| Compound | Symmetry | System | Functional | Remark | Calculated energy gap [eV] | lab value |
|---|---|---|---|---|---|---|
| LiYbPb | - | (11-20) film, about 10 Å thick | HISS | - | 0.0 | - |
| AuGaPd2Sc4 | #166 | (10-10) surface plane, 6.7 Å thin film | DFT-PBEsol | - | 0.0 | - |
| Mo4V3 | #139 | (100) surface plane, 7.6 Å thin film | DFT-HSE06 | - | 0.0 | - |
| UPdSn | P63/mmc | (10-10) surface, 8.5 Å film | DFT-HSE06 | - | 0.0 | bulk UPdSn (CaIn2 type, P63/mmc): band gap = 0 eV (a metal, no gap) |
| Ir2NiPd | #166 | (11-20) surface plane, 4.0 Å thin film | DFT-PBEsol | - | 0.0 | - |
| F3InMn | #12 | (100) surface plane, 21.6 Å thin film | DFT-r2SCAN | not the ground state; doubtful: two programs disagree under PBEsol | 2.0 | - |
| Co6Sc4TaZr | #139 | - | DFT-HSE06 | - | 0.0 | - |
| ordered Hg0.2Zn0.8S0.8Se0.2 | #44 | - | DFT-HSE06 | - | 2.2 | - |
| SSc3Se2 | #71 | (100) surface plane, 5.6 Å thin film | DFT-HSE06 | - | 0.0 | - |
| As2Cs4Mg | #166 | - | r2SCANh | - | 1.1 | - |
| VInF3 | C2/m | (110) surface, 11.1 Å film | DFT-HSE06 | - | 0.0 | - |
| As2CuLuZn | #156 | (11-20) surface plane, 6.0 Å thin film | DFT-r2SCAN | - | 0.5 | - |
| AlGa3Zr3 | - | (100) slab, approximately 10 Å thick, indexed in the unit cell of the ordered structure | DFT-r2SCAN | - | 0.0 | - |
| Ag4AlLa5 | #123 | (101) surface plane, 11.0 Å thin film | HISS | - | 0.0 | - |
| TiCo | Pnma | (010) surface, 12.2 Å film | DFT-HSE06 | - | 0.0 | bulk TiCo (Pm-3m): band gap = 0 eV (a metal, no gap) |
| CaInN | - | (100) slab, approximately 11 Å thick, indexed in the unit cell of the ordered structure | HISS | - | 0.0 | - |
| WVO4 | Pbcn | (010) surface, 5.5 Å film | DFT-r2SCAN | not the ground state | 0.5 | - |
| kaolinite (Al2H4O9Si2) | - | two-dimensional (2D) nanosheet, 1-layer | HSEsol | - | 5.8 | - |
| HfWS4 | P21 | - | mTASK | - | 0.0 | - |
| NaCl-type CeO | - | - | HSE03 | - | 0.0 | - |
| As2In4NP | #25 | - | DFT-PBEsol | - | 0.0 | - |
| ordered InGaS0.5Te2.5 | #8 | (010) surface plane, 8.3 Å thin film | HISS | - | 2.3 | - |
| AsCrTe | #198 | (001) surface plane, 6.3 Å thin film | DFT-HSE06 | doubtful: the k-points may have missed a band edge, or a crossing of bands | 0.8 | - |
| MgPb2S5Sn2 | #160 | (11-20) surface plane, 6.0 Å thin film | DFT-HSE06 | - | 1.0 | - |
| AlB2-type B2U | - | (10-11) surface plane, 11.0 Å thin film | HISS | - | 0.0 | bulk B2U (P6/mmm): band gap = 0 eV (a metal, no gap) |
| AsNi2Sn | #59 | (001) surface plane, 6.5 Å thin film | mBEEF | - | 0.0 | - |
| Co2Ni4Pt | #44 | (100) surface plane, 5.1 Å thin film | WC | - | 0.0 | - |
| TiAu | - | (100) film, about 14 Å thick, with Ag for the outermost Au | vdW-DF | - | 0.0 | - |
| Cd3ZnHg2O6 | C2/m | - | DFT-HSE06 | - | 1.8 | - |
| AsTeU | #129 | (100) surface plane, 6.1 Å thin film | DFT-PBEsol | - | 0.0 | bulk AsTeU (UGeTe type, I4/mmm): band gap = 0 eV (metallic, no gap) |
| Li6UO6 | R-3m | (10-11) surface, 15.5 Å film | HISS+SOC | - | 4.8 | - |
| BiFS | #156 | - | HSE06+D3 | doubtful: it relaxed to a cell whose proportions differ from the given one's by over 8% | 2.3 | - |